With MACE-MPA-0 (machine-learned potential), we obtain for intermetallic V3Nb2Cr2 (C2/m) an atomic volume of 14 Å³ per atom.
Calculations on the sodium lithium platinum oxide NaLi3PtO4 (Cm) with HSE06 hybrid DFT yield an atomic volume of 11 Å³ per atom.
Calculations on intermetallic ScPt2In (P4/mmm) with r²SCAN+SOC yield an atomic volume of 18 Å³ per atom.
With HSE06 hybrid DFT, we obtain for Li5ZnCu (C2) an atomic volume of 16 Å³ per atom.
With DFT (PBEsol), we obtain for Zn3TeSe2 (I212121) an atomic volume of 22 Å³ per atom.
With PET-OMat-S (machine-learned potential), we obtain for intermetallic NbNi (P4/mmm) an atomic volume of 14 Å³ per atom.
Calculations on intermetallic Zr4Zn2InGa (Cmmm) with MACE-MPA-0 (machine-learned potential) yield an atomic volume of 20 Å³ per atom.
Calculations on Ti5CN4 (I4/mmm) with PET-MAD-S 1.6 (machine-learned potential) yield an atomic volume of 10 Å³ per atom.
When KAu3Sn3 (Pmmn) is measured, the volume is 23.64 Å³/atom (293 K, diffraction). Calculations on KAu3Sn3 (Pmmn) with PET-OMAD-S (machine-learned potential) yield an atomic volume of 24 Å³ per atom.
With r²SCAN+D3(BJ), we obtain for ScIrSn (P-62m) an atomic volume of 18 Å³ per atom.
Calculations on the magnesium cadmium mercury telluride MgCdHgTe3 (Cm) with MACE-MPA-0 (machine-learned potential) yield an atomic volume of 36 Å³ per atom.
Calculations on MgCuInTe3 (Cm) with r2SCAN meta-GGA yield an atomic volume of 31 Å³ per atom.
With r2SCAN meta-GGA, we obtain for intermetallic CuZn3Ga (Cmcm) an atomic volume of 14 Å³ per atom.
With r²SCAN+SOC, we obtain for intermetallic HfRhZn2 (Cmm2) an atomic volume of 16 Å³ per atom.
Calculations on KHSeO3 (P-1) with r2SCAN meta-GGA yield an atomic volume of 14 Å³ per atom.
Experiment gives TaPt2 (Cmcm) a volume of 15.90 Å³/atom (diffraction). With PET-MAD-S 1.6 (machine-learned potential), we obtain for intermetallic TaPt2 (I4/mmm) an atomic volume of 16 Å³ per atom.